DFT results

[BLYP] orthorhombic WCrO4 (space group Cmmm, #65) (remark: not the ground state): DOS within ~0.4 eV of E_F = 0.272 states/eV per atom, spin polarisation of the electronic states near the Fermi level = -1.41 %, largest atomic spin magnetic moment = 2.774 μB
[mBEEF] SnSi8C (space group Cm), neutral Si vacancy (site 7 of 8), 30-atom cell: DOS within ~0.4 eV of E_F = 0.288 states/eV per atom
[LDA] Co2FeAl (space group Fm-3m): DOS within ~0.4 eV of E_F = 0.675 states/eV per atom, spin polarisation of the electronic states near the Fermi level = -33.37 %, largest atomic spin magnetic moment = 2.622 μB [measured: CoFe0.5Al0.5 (Pm-3m): ordered moment 2.68 μB (film, 10 nm, for Fe, 300 K, XMCD sum rules)]
[PBEsol] cubic Y4AsSe3 (space group Pm-3m, #221): DOS within ~0.4 eV of E_F = 0.433 states/eV per atom